First-principles data

1. Sn2Si4C3Ge3 (space group Pmm2, orthorhombic), +2% biaxial strain parallel to (010), zero out-of-plane strain: AM05 electronic density of states near the Fermi level (within about 0.4 eV) 0.041 states/eV per atom
2. In5GaAl2Sb8 (space group Cm): TPSS electronic density of states near the Fermi level (within about 0.4 eV) 0.371 states/eV per atom
3. MnCo3 (space group R-3m): BEEF-vdW electronic density of states near the Fermi level (within about 0.4 eV) 1.589 states/eV per atom, electron spin polarization in an energy window around EF -34.52 %, max. atomic spin moment ms 3.083 μB; vs measured: Co0.75Mn0.25 (alloy, Fm-3m): ordered moment = 0.6 μB (for Co, average moment)
4. TaNbWMo (space group Cmmm, orthorhombic): DFT-PBEsol electronic density of states near the Fermi level (within about 0.4 eV) 0.714 states/eV per atom, energy relative to the ordered P4mm structure 0.692 meV/atom
5. VMnFeMg (space group P-43m, cubic): r²SCAN+rVV10 (remark: doubtful) electronic density of states near the Fermi level (within about 0.4 eV) 0.618 states/eV per atom, electron spin polarization in an energy window around EF -17.18 %, max. atomic spin moment ms 3.575 μB, energy relative to the ordered F-43m structure -30.97 meV/atom
6. Hf2TaPtS8 (space group P3m1, trigonal): r²SCAN+rVV10 electronic density of states near the Fermi level (within about 0.4 eV) 0.207 states/eV per atom, VRH shear modulus G 29.56 GPa, aggregate Young's modulus Y (VRH) 72.23 GPa, elastic stiffness constant C11 164.3 GPa, elastic stiffness constant C12 38.77 GPa, elastic stiffness constant C13 12.48 GPa
7. NbMn2Ga (space group Fm-3m, cubic), ferromagnetic (001) sheets with alternating magnetization: DFT-HSE06 electronic density of states near the Fermi level (within about 0.4 eV) 0.443 states/eV per atom, electron spin polarization in an energy window around EF -13.32 %, max. atomic spin moment ms 4.172 μB
8. Pt3ZnSb2 (space group Cmcm, orthorhombic): DFT-PBEsol electronic density of states near the Fermi level (within about 0.4 eV) 0.396 states/eV per atom
9. V2Pd (space group Fmmm, orthorhombic): BEEF-vdW electronic density of states near the Fermi level (within about 0.4 eV) 1.110 states/eV per atom
10. Si3C2Sn (space group P3m1, trigonal), +1.5% biaxial strain parallel to (0001), zero out-of-plane strain: DFT-HSE06 electronic density of states near the Fermi level (within about 0.4 eV) 0.067 states/eV per atom, strain-induced change in total energy 6.646 meV/atom, mean in-plane stress σ∥ (positive = tensile) 4.559 GPa
11. Mg4Sc6HfZr (space group I4/mmm, tetragonal), (001) biaxial strain, ε = -1%: rev-vdW-DF2 electronic density of states near the Fermi level (within about 0.4 eV) 1.116 states/eV per atom
12. Fe2Co4AlIn (space group P4/nmm, tetragonal): MS-PBEl electronic density of states near the Fermi level (within about 0.4 eV) 0.490 states/eV per atom, electron spin polarization in an energy window around EF -10.96 %, max. atomic spin moment ms 2.905 μB
13. PbNb6S16 (space group Amm2, orthorhombic), at a pressure of 4 GPa: DFT-PBEsol electronic density of states near the Fermi level (within about 0.4 eV) 0.315 states/eV per atom
14. Sc8Pt4Cu2ZnCd (space group P2/m), -2.4% biaxial strain in the (001) plane: DFT-HSE06 electronic density of states near the Fermi level (within about 0.4 eV) 0.452 states/eV per atom, strain-induced change in total energy 13.32 meV/atom, mean in-plane stress σ∥ (positive = tensile) -4.945 GPa
15. La2CoGa8 (space group P4/mmm, tetragonal), -1% axial strain in the [100] direction: DFT-PBEsol electronic density of states near the Fermi level (within about 0.4 eV) 0.404 states/eV per atom, strain-induced change in total energy 0.879 meV/atom, stress along the uniaxial loading direction (positive for tension) -1.483 GPa
16. PtPdV6Si4 (space group Pm, monoclinic), -2% axial strain in the [010] direction: DFT-HSE06 electronic density of states near the Fermi level (within about 0.4 eV) 0.425 states/eV per atom, strain-induced change in total energy 2.465 meV/atom, stress along the uniaxial loading direction (positive for tension) -2.622 GPa
17. TiVPt2Se8 (space group P2/m, monoclinic), lattice fixed to that of ZrVPt2Se8: DFT-HSE06 electronic density of states near the Fermi level (within about 0.4 eV) 0.244 states/eV per atom, electron spin polarization in an energy window around EF 29.69 %, max. atomic spin moment ms 1.804 μB
18. Nb6Pt7 (space group R-3m, rhombohedral): vdW-DF2 electronic density of states near the Fermi level (within about 0.4 eV) 0.903 states/eV per atom
19. BaLuP2O8 (space group P-3m1, trigonal): DFT-r2SCAN electronic density of states near the Fermi level (within about 0.4 eV) 0.780 states/eV per atom
20. Hf4AlC3 (space group P63/mmc, hexagonal), +1% biaxial strain parallel to (11-20), zero out-of-plane strain: DFT-PBEsol electronic density of states near the Fermi level (within about 0.4 eV) 0.228 states/eV per atom, strain-induced change in total energy 3.404 meV/atom, mean in-plane stress σ∥ (positive = tensile) 4.182 GPa
21. Nb5MoC3N3 (space group P3m1): DFT-r2SCAN electronic density of states near the Fermi level (within about 0.4 eV) 0.382 states/eV per atom
22. In2Al2SeS3 (space group C2/m, monoclinic): DFT-PBEsol electronic density of states near the Fermi level (within about 0.4 eV) 0.078 states/eV per atom
23. FeTi2S4 (space group Fd-3m): DFT-PBEsol electronic density of states near the Fermi level (within about 0.4 eV) 0.883 states/eV per atom, max. atomic spin moment ms 2.446 μB
24. Au8Zn2Al (space group C2/m, monoclinic): DFT-PBEsol electronic density of states near the Fermi level (within about 0.4 eV) 0.269 states/eV per atom, VRH shear modulus G 26.27 GPa, aggregate Young's modulus Y (VRH) 74.37 GPa, Poisson's ratio νH in the Hill approximation 0.416, longitudinal wave velocity of the polycrystalline aggregate 3.360 km s⁻¹, transverse elastic wave velocity in the polycrystal 1.277 km s⁻¹